First-principles data

AM05 gives SrZn₂P₂ (space group P3̄m1) an average volume per atom of 20.0 Å³/atom.

SevenNet-l3i5 (machine-learned potential) gives Na₂Nb₂O₃S₃ (space group R3) an average volume per atom of 16.9 Å³/atom.

PBE+D4 predicts that Na₂ZnSi₂O₆ (space group Fdd2) ([010] axis strained uniaxially by +0.75%) has a calculated minimum direct band gap of 3.842 eV.

DFT (PBE) gives LuY₂O₄Cl (space group P4/mmm) (under 3 GPa) a ΔV/V of -4.668 %.

DFT (PBEsol) gives Ta₃Nb₃CN₅ (space group P4mm) a ΔE_f of -1.10 eV/atom.

DFT-LDA predicts that CdSnS2 (space group R3m) has a hole effective mass m_h* harmonically averaged over directions of 0.402 mₑ, a G_H of 11.94 GPa, an E_Hill of 31.82 GPa, a single-crystal elastic constant C11 of 56.07 GPa and a single-crystal elastic constant C12 of 26.70 GPa.

r2SCAN meta-GGA gives ordered Ge₀.₂₅Si₀.₇₅ (space group P2/m) ((001) in-plane biaxial strain of +1.6%) an E_strain of 6.819 meV atom⁻¹ and a mean biaxial stress (tension positive) of 3.291 GPa.

DFT (PBEsol) gives a two-dimensional crystal of CuSnO₂ (uniaxial ΔL/L_0 = -0.8% along the in-plane direction orthogonal to a shortest lattice vector) a ⟨d_NN⟩ of 1.997 angstrom, a thickness excluding van der Waals radii of 1.533 angstrom, a shortest Cu–X distance (X in the first shell) of 1.914 angstrom, a first-shell Cu bond distance (max.) of 1.932 angstrom and an in-plane strain perpendicular to the loading direction of 0.386 %.

DFT (PBEsol) gives Hf₂TiO₆ (space group P3̄m1) a hole effective mass m_h* harmonically averaged over directions of 0.692 mₑ.

DFT (PBE) gives ordered Ca₀.₅Sr₀.₅ZrO₃ (space group P4/mmm) (remark: without LO-TO splitting) a top zone-centre optical mode of 776 cm-1.

r2SCAN+rVV10 predicts that Sn₂Sb₂Te₅ (space group R3m) ((0001) in-plane biaxial strain of -1%) has a lattice constant a of 4.297 angstrom, a unit-cell edge length c of 55.44 angstrom, a D_calc of 6.288 g/cm3, a ⟨d_NN⟩ of 3.004 angstrom, a shortest Te–X distance (X in the first shell) of 2.954 angstrom and a first-shell Te bond distance (max.) of 3.374 angstrom.

HSE06@PBE gives CdZnGeO₄ (space group Imma) a calculated energy band gap of 2.52 eV.

DFT-LDA gives B2 NiMn (space group Pm-3m) (-1.5% uniaxial strain along [111]) a density of states within about 0.2 eV of the Fermi energy of 0.730 states/eV per atom, a mean Fermi velocity ⟨v_F⟩ of 3.673 10⁵ m/s, a near-E_F spin polarization of -64.37 %, a largest atomic spin magnetic moment of 3.560 Bohr magnetons and a uniaxial tensile stress (negative in compression) of -4.719 GPa.

DFT (PBE) gives K₄ZnAsP (space group R3m) ([112̄0] axis strained uniaxially by +3%) a CBM effective mass of 0.26 mₑ.

DFT (PBEsol) gives Hf3Co4Ni2Si6 (space group F222) (+0.5% biaxial strain in the (001) plane) an average volume per atom of 13.2 Å³/atom.

revPBE gives wurtzite magnesium telluride (space group P6₃mc) ((0001) in-plane biaxial strain of -0.5%) an average volume per atom of 35.4 Å³/atom. In experiments on unstrained MgTe (P63mc), the volume is 33.00 Å³/atom (diffraction).